DFT results

| compound | symmetry | case | measured | functional | remark | result |
|---|---|---|---|---|---|---|
| (100) Co3Ni surface | Pmmn, No. 59 | 4.0 Å slab | - | PBEsol | - | total magnetic moment per atom 1.5 Bohr magnetons per atom |
| (001) CrB-type yttrium monosilicide surface | Cmcm, No. 63 | 11.4 Å slab | bulk YSi (Cmcm): band gap = 0 eV (metallic, no gap) | PBEsol | - | calculated VBM–CBM gap 0.0 eV |
| Na2PbMnBr6 | R3, No. 146 | neutral point defect Vac_{Br} (site 2 of 2), simulation box of 30 atoms | - | r2SCAN | doubtful | net spin magnetisation per cell 16 μ_B |
| Ag3Cu2Al5 | Cm, No. 8 | neutral point defect Vac_{Al} (next to 4 Ag, 6 Al and 2 Cu), simulation box of 30 atoms | - | HSE06 | - | near-Fermi-level density of states (DOS, window half-width ≈ 0.4 eV) 0.201 states/eV per atom |
| Cd3Hg2S5 | Imm2, No. 44 | - | - | Stillinger-Weber (force field) | - | elastic Debye temperature θ_D 269.8 K |
| (101) Ba2Sr4Bi3O2 surface | I4/mmm, No. 139 | 9.9 Å slab | - | HSE06 | - | work function φ 2.9 eV |
| SrAg3Ga | I4mm | - | - | HISS | - | near-Fermi-level density of states (DOS, window half-width ≈ 0.4 eV) 0.365 states/eV per atom |
| Cd2SSe | I-42d | (110) surface, 4.2 Å film | - | HISS | - | calculated minimum direct band gap 3.283 eV |
| BaNi2Si | - | (100)-oriented film, thickness of about 10 Å, with substitution of the outermost Ba by La | - | HSE06 | - | near-Fermi-level density of states (DOS, window half-width ≈ 0.2 eV) 0.516 states/eV per atom |
| MgNiIn5 | P4/mmm, No. 123 | neutral point defect Vac_{Mg}, 28-atom cell, chemical potentials of the pure elements | - | PET-OMat-S (machine-learned potential) | - | formation energy 0.1 eV |
| Mo3B2 | P4/mbm, No. 127 | point defect La_{Mo} (12-fold site), 1 in every 18 substituted | - | LDA | doubtful: it includes the strain energy of another functional's geometry | energy of substitution 5.3 eV |
| Ca6HfSe6S2 | I4/mmm | - | - | PET-OMAD-S (machine-learned potential) | - | volume 26 Å³ per atom |
| MoAl4 | Cm, No. 8 | - | - | r2SCAN+SOC | - | near-Fermi-level density of states (DOS, window half-width ≈ 0.4 eV) 0.336 states/eV per atom |
| Ba5Ga | P4/mmm | (110) surface, 8.8 Å film | - | rVV10 | - | work function φ 2.7 eV |
| beta-indium(II) selenide | P63/mmc, No. 194 | - | a = 4, c = 16.62 Å (powder, X-ray diffraction) | HSE06+D3 | - | a-axis lattice constant 4.027 angstrom; lattice parameter c 17.22 angstrom |
| Ti3Zn2Ga | P4/mmm, No. 123 | - | - | r2SCAN+SOC | - | volume 15 Å³ per atom |